Within LDA, GeTa2C2Sn (I-4m2) is found to have a wavenumber of the lowest-lying optical phonon at the Brillouin zone centre (negative if imaginary) of -66.07 cm⁻¹. Sn2Cd2AsP3 (C2) was studied in PET-MAD-S 1.6 (machine-learned potential), where its wavenumber of the lowest-lying optical phonon at the Brillouin zone centre (negative if imaginary) equals 56.40 cm⁻¹. Within r2SCAN+D4, BiInO3 (Pna21) is found to have a wavenumber of the lowest-lying optical phonon at the Brillouin zone centre (negative if imaginary) of 66.21 cm⁻¹, an ε_∞ (isotropic average) of 5.461 and a polarization-averaged long-wavelength refractive index of 2.337. Within SevenNet-0 (machine-learned potential), CoMnZrGe (F-43m) (-3% (001) biaxial strain) is found to have a wavenumber of the lowest-lying optical phonon at the Brillouin zone centre (negative if imaginary) of 98.30 cm⁻¹. ZrCa6Se8 (Fm-3m) (-2.25% (001) biaxial strain) was studied in HSE06, where its wavenumber of the lowest-lying optical phonon at the Brillouin zone centre (negative if imaginary) equals 72.69 cm⁻¹. Within r²SCAN, Ag5Ti (P4/mmm) (remark: doubtful: a missing or small moment may come from starting with too little spin, or none) is found to have a wavenumber of the lowest-lying optical phonon at the Brillouin zone centre (negative if imaginary) of 56.68 cm⁻¹. BeCN2 (I-4m2) (-2% uniaxial strain parallel to [001]) was studied in r²SCAN, where its wavenumber of the lowest-lying optical phonon at the Brillouin zone centre (negative if imaginary) equals 371.9 cm⁻¹. Within PET-OMAD-S (machine-learned potential), PbGe7 (I-42m) is found to have a wavenumber of the lowest-lying optical phonon at the Brillouin zone centre (negative if imaginary) of 51.02 cm⁻¹. Within HSE06, SbAlO2S (P4mm) (remark: doubtful) is found to have a wavenumber of the lowest-lying optical phonon at the Brillouin zone centre (negative if imaginary) of -71.64 cm⁻¹. ScIn3Ga2N6 (P3m1) was studied in r²SCAN, where its wavenumber of the lowest-lying optical phonon at the Brillouin zone centre (negative if imaginary) equals 50.36 cm⁻¹. ilmenite-type magnesium metagermanate (under uniaxial strain of -3% in the [0001] direction, other dimensions fixed) was studied in r²SCAN, where its wavenumber of the lowest-lying optical phonon at the Brillouin zone centre (negative if imaginary) equals 213.2 cm⁻¹, its ε_∞ (isotropic average) equals 3.376, its polarization-averaged long-wavelength refractive index equals 1.837 and its linear birefringence (e-ray index minus o-ray index) equals -0.092. Experiment gives unstrained MgGeO3 (phase not stated) a refractive index of 1.759 (at 589 nm, greatest principal value). InAg2SrGe (Imm2) was studied in r²SCAN, where its wavenumber of the lowest-lying optical phonon at the Brillouin zone centre (negative if imaginary) equals 60.04 cm⁻¹. Within r²SCAN, Co2LaB2 (I4/mmm) (biaxially strained by -3% in the (001) plane, cell otherwise fixed) is found to have a wavenumber of the lowest-lying optical phonon at the Brillouin zone centre (negative if imaginary) of 133.5 cm⁻¹, a 300 K lattice-scattering resistivity in the basal plane of 21.74 micro-ohm cm, a phonon-induced electrical resistivity in the c direction at 300 K of 14.48 micro-ohm cm, an EPC constant λ of 0.316 and a mean free path of electrons at 300 K of 7.723 nm. Measurements on unstrained Co2LaB2 (I4/mmm) find a resistivity of 70 μΩ cm (polycrystal, 300 K, DC four-probe). Within PET-MAD-S 1.6 (machine-learned potential), In4NAs3 (P3m1) (lattice parameters set to In4NP3 values) is found to have a wavenumber of the lowest-lying optical phonon at the Brillouin zone centre (negative if imaginary) of 27.83 cm⁻¹. Within PET-MAD-S 1.6 (machine-learned potential), In4Cu2Ni (R-3m) (biaxially strained by +3% in the (0001) plane, cell otherwise fixed) is found to have a wavenumber of the lowest-lying optical phonon at the Brillouin zone centre (negative if imaginary) of 61.11 cm⁻¹. Within r²SCAN, AgCd2AlSe4 (I-4) (at 2 GPa) is found to have a wavenumber of the lowest-lying optical phonon at the Brillouin zone centre (negative if imaginary) of 32.18 cm⁻¹. delafossite CuScO2 (R-3m) (+1% (11-20) biaxial strain) was studied in r²SCAN, where its wavenumber of the lowest-lying optical phonon at the Brillouin zone centre (negative if imaginary) equals 138.7 cm⁻¹. Within r²SCAN, ScSbO4 (P2/c) is found to have a wavenumber of the lowest-lying optical phonon at the Brillouin zone centre (negative if imaginary) of 166.1 cm⁻¹, an ε_∞ (isotropic average) of 4.177 and a polarization-averaged long-wavelength refractive index of 2.044. Within r²SCAN, Cu2CdSiS4 (Pmn21) (+1.5% uniaxial strain along [010], other dimensions held) is found to have a wavenumber of the lowest-lying optical phonon at the Brillouin zone centre (negative if imaginary) of 52.78 cm⁻¹, an ε_∞ (isotropic average) of 6.706 and a polarization-averaged long-wavelength refractive index of 2.590. Within HSE06, TaNi5 (P-62m) (-4.5% uniaxial strain along [0001]) is found to have a wavenumber of the lowest-lying optical phonon at the Brillouin zone centre (negative if imaginary) of 146.2 cm⁻¹. Within HSE06, titanium monocarbide (P-6m2) (lattice parameters set to TiN values) is found to have a wavenumber of the lowest-lying optical phonon at the Brillouin zone centre (negative if imaginary) of 265.7 cm⁻¹. Within r²SCAN, Ca2Si3O8 (C2/m) (on the lattice of Ca2Ge3O8) is found to have a wavenumber of the lowest-lying optical phonon at the Brillouin zone centre (negative if imaginary) of -201.7 cm⁻¹, an ε_∞ (isotropic average) of 3.126 and a polarization-averaged long-wavelength refractive index of 1.768. Within HSE06, Fe2BaC2 (I4/mmm) (-3% (001) biaxial strain) is found to have a wavenumber of the lowest-lying optical phonon at the Brillouin zone centre (negative if imaginary) of 92.96 cm⁻¹. Within HSE06, rutile titania is found to have a wavenumber of the lowest-lying optical phonon at the Brillouin zone centre (negative if imaginary) of 76.30 cm⁻¹.